First-principles data

Mg3As2 (magnesium arsenide) in Pn-3m by DFT (PBEsol) -> mass density 3.161 g/cc, mean nearest-neighbor separation 2.668 Å, unit-cell edge length a 6.163 Å, average distance from the Mg site to its 4 nearest neighbors 2.668 Å [experiment: a = 6.1 Å (diffraction); Mg3As2 (D5_3, Ia-3): density = 3.165 g/cm³]
ordered Hf0.5Zr0.25Ti0.25O2 in Cm, uniaxial strain ∥ [001]: -1.5% by DFT (PBE) (remark: doubtful) -> hole eff. mass (directional harmonic avg.) 3.648 m_e
ZrTiN2O in Cm, 20 GPa by DFT (PBE) -> electron effective mass m* 1.09 m_e
ordered Mg0.25Hg0.25Zn0.5S in P3m1, P3m1-type order, 30% pairs of dissimilar atoms by DFT (PBE) -> formation enthalpy -0.8 eV per atom